Computed values

[GGA-PBEsol] Na3MnCPO7 (P21/m), -0.8% uniaxial strain along [010]: cell length a = 5.151 Å, b-axis length = 6.684 Å, c-axis lattice parameter = 9.007 Å, calculated density = 2.987 g/cc, mean distance to the closest neighbouring atom = 1.694 Å, distance from manganese to the closest atom in its first coordination shell = 2.076 Å; vs experiment: Na3MnCPO7 (P21/m): a = 8.986, b = 6.736, c = 5.16 Å (300 K, powder X-ray diffraction, on the paper's own axes); unstrained Na3MnCPO7 (sidorenkite, P21/m): density = 2.98 g/cm³ (single crystal, calculated from X-ray cell)
[HSE06@PBE] ZnO, sheet, +3% biaxial strain in its plane: electron affinity = 3.54 eV